According to DFT-PBEsol, monoclinic RbH2PO3Te in No. 8 (remark: without LO-TO splitting) has a highest Γ-point phonon frequency of 2356 cm^-1.

According to r2SCANh, alpha-sodium trioxovanadate(V) in No. 15 (-1% biaxial strain parallel to (001)) has a calculated band gap of 4.38 eV. Experimentally, unstrained NaVO3 (C2/c) has a band gap of 3.1 eV (powder, 295 K, diffuse reflectance).

At the DFT (r2SCAN) level, tetragonal LaMg7 in No. 123 (remark: without LO-TO splitting) shows a highest Γ-point phonon frequency of 248 cm^-1.

At the DFT (LDA) level, LiAg7 in Fm-3m (+1.5% shear strain between [001] and [110]) shows a calculated band gap of 0.00 eV.

At the HSE06@PBE level, monoclinic W2ZnCdO8 in No. 3 (pressure: 20 GPa) shows a calculated band gap of 4.62 eV.

At the DFT (r2SCAN) level, tetragonal RuTiLa2O6 in No. 123 (pressure: 8 GPa) shows an atomic volume of 11.9 Å³/atom.

According to DFT-PBE, monoclinic titanium orthosilicate (TiSiO4) in No. 3 (+2.4% biaxial strain parallel to (001)) has a calculated lowest direct bandgap of 3.696 eV.

According to Stillinger-Weber (force field), a sheet of WSSe (under an in-plane biaxial strain of +1.6%) has a total energy per atom referenced to zero strain of 7.026 meV atom⁻¹ and an avg. in-plane σ_2D (tension > 0) of 2.274 N/m.

At the MACE-MPA-0 (machine-learned potential) level, orthorhombic Al3Zr3Y2 in No. 38 (-1% biaxial strain parallel to (010)) (remark: doubtful: it relaxed to a cell whose proportions differ from the given one's by over 8%) shows an atomic volume of 22.1 Å³/atom.

According to PBEsol+D3(BJ)-ATM, alpha-quartz SiO2 in P3221 (+1% biaxial strain in the (0001) plane) (remark: without LO-TO splitting) has a highest Γ-point phonon frequency of 1130 cm^-1. Experiment gives unstrained SiO2 (P3221) a highest zone-centre phonon of 1157 cm⁻¹ (1.5 K, infrared reflectivity fit).

At the rev-vdW-DF2 level, rhombohedral Si5Ge4Sn in No. 160 (-0.8% biaxial strain parallel to (0001)) shows a calculated band gap of 0.00 eV.

According to DFT (r2SCAN), Au in Fm-3m has an electronic DOS in a window of about ±0.2 eV centered on the Fermi energy of 0.271 states/eV per atom, a Fermi velocity averaged over the Fermi surface of 14.21 10⁵ m/s, a polycrystalline shear modulus in the Voigt-Reuss-Hill approximation of 18.74 GPa, an aggregate Young's modulus Y (VRH) of 54.06 GPa, a C11 of 170.3 GPa and a C12 of 148.0 GPa. Experiment gives Au (Fm-3m) a shear modulus of 27 GPa (polycrystal, pure, annealed), a Young's modulus of 77 GPa (293 K), a C11 of 186 GPa (fcc) and a C12 of 157 GPa (single crystal, 298 K, adiabatic).

At the MACE-MPA-0+D3(BJ) (machine-learned potential) level, stannite SnHgCu2Se4 in No. 121 ([001], [110] shear strain component = +2.25%) shows a total energy per atom referenced to zero strain of 0.899 meV atom⁻¹ and a shear stress component of 0.527 GPa.

At the DFT-PBE level, rhombohedral vanadium trioxide (V2O3) in No. 166 shows a calculated band gap of 0.00 eV. Measurements on V2O3 (phase not stated) find a band gap of 0.66 eV (low-temperature insulating phase).

At the DFT-PBEsol level, tetragonal ZrAl2MgO6 in No. 123 shows an E_form of -2.76 eV/atom.

According to hybrid DFT (HSE06), monoclinic Al4Ba2AsP3 in No. 4 (-0.5% [100] uniaxial strain) (remark: doubtful: the k-points may have missed a band edge, or a crossing of bands) has a calculated band gap of 1.58 eV.

According to DFT-PBE, trigonal Sn5Si7 in No. 156 ((10-10) biaxial strain, ε_∥ = +1.6%, ε_⊥ = 0) has a total energy per atom referenced to zero strain of 4.685 meV atom⁻¹ and an average of the two in-plane principal stresses (tension taken as positive) of 1.896 GPa.

According to hybrid DFT (HSE06), Cs2VPbI6 in Fm-3m has a calculated band gap of 2.86 eV.

At the DFT-PBEsol level, cubic AlPtMo6 in No. 200 (+1.5% [110] uniaxial strain) shows a crystal density of 10.91 g/cm³, an average nearest-neighbour interatomic distance of 2.513 Å, a minimum first-shell coordination distance d_min of Mo of 2.421 Å, a maximum first-shell bond length around molybdenum of 3.069 Å and an average lateral strain of -0.449 %.

At the DFT-PBE level, tetragonal YScN2 in No. 123 shows an E_form of -1.74 eV/atom.

According to TPSS, rhombohedral BiCuF4 in No. 166 has an atomic volume of 14.3 Å³/atom.

According to BLYP, tetragonal Al3GaN4 in No. 115 has an atomic volume of 11.3 Å³/atom.

At the DFT (r2SCAN) level, orthorhombic ScCuSSe in No. 25 shows an E_form of -1.25 eV/atom.

At the DFT (LDA) level, orthorhombic CdCa2Sb in No. 38 shows an atomic volume of 27.8 Å³/atom.